HSE06 run on cubic HgIn2S4 in Fd-3m finished: calculated lowest direct bandgap = 1.70 eV [measured: smallest direct gap 1.75 eV (optical reflection)]
r2SCAN run on Zn3In2F8 in R-3m finished: volume per atom = 17.8 Å³ per atom
PBEsol run on rhombohedral GeTe finished: full-QHA αV/3 at 300 K (PBEsol) = 13.6 ppm/K, PBEsol share of the thermal expansion from γ > 0 modes offset by γ < 0 modes at 300 K = 5 %, minimum principal thermal expansion coefficient at 300 K (PBEsol) = -0.6 ppm/K, PBEsol maximum directional coefficient of thermal expansion α_max at 300 K = 19.1 ppm/K [measured: linear thermal expansion coefficient 23 10⁻⁶/K (298 K)]
r2SCAN run on monoclinic Zn(SCN)2 (0 0 1) in C2/m (remark: perhaps lowered by a distortion) finished: E_surf = 0.03 J m⁻²
r²SCAN+rVV10 run on tetragonal Na2HgSnSe4 in I-4 finished: net magnetic moment μ = 0.00 μB per atom
r2SCAN run on orthorhombic Pr2Cu2Ge3 in Cmcm (remark: 4f moments left out) finished: net magnetic moment μ = 0.00 μB per atom
G0W0 from r²SCAN run on orthorhombic NbNiB2 in Pnma finished: excited-electron lifetime at 2 eV from one-shot GW = 8.0 fs, hot-electron inelastic mean free path at 2 eV calculated with G0W0 = 3.01 nm, hot-electron inelastic mean free path at 5 eV calculated with G0W0 = 0.7 nm, quasihole lifetime at 2 eV from one-shot GW = 4.6 fs, hole IMFP at 2 eV (G0W0) = 0.8 nm
r2SCAN run on Na3BaGe3 in P63/m finished: density ρ = 3.35 g cm⁻³, energy above the lowest-energy combination of other phases = 13 meV atom⁻¹, cohesive energy (E_coh) = 2.77 eV per atom, Fermi-level density of states = 0.38 per eV per atom
AMSET without the carriers' screening of phonons (r²SCAN's bands fitted to HSE06's, with spin-orbit coupling) run on chalcopyrite MgGeP2 finished: hole mobility at 600 K (AMSET) = 49 cm² V⁻¹ s⁻¹, AMSET-calculated p-type power factor maximized over carrier concentration at 600 K = 21.2 μW/(cm K²), p-type Seebeck coefficient S (10¹⁹ cm⁻³, 600 K, AMSET) = 374 uV/K, peak p-type ZT at 600 K with an assumed lattice thermal conductivity = 0.66, hole drift mobility along the second-best axis at T = 600 K from AMSET = 43 cm² V⁻¹ s⁻¹, polar optical phonon scattering rate of holes in the pure crystal at 600 K = 54.1 per ps
r2SCAN run on Zr4GaGe7 in I-4m2 finished: density ρ = 7.20 g cm⁻³, energy above the lowest-energy combination of other phases = -6 meV atom⁻¹, cohesive energy (E_coh) = 5.03 eV per atom, Fermi-level density of states = 0.23 per eV per atom
r2SCAN run on rhombohedral Y2Ni2Se in R-3m (remark: the magnetic order is undecided) finished: net magnetic moment μ = 0.00 μB per atom
r2SCAN run on tetragonal ZrCu2Si2 in I4/mmm finished: lowest optical phonon frequency ω_opt(Γ) = 149 1/cm, highest zone-centre vibrational wavenumber excluding the longitudinal-optical (LO) shift = 526 1/cm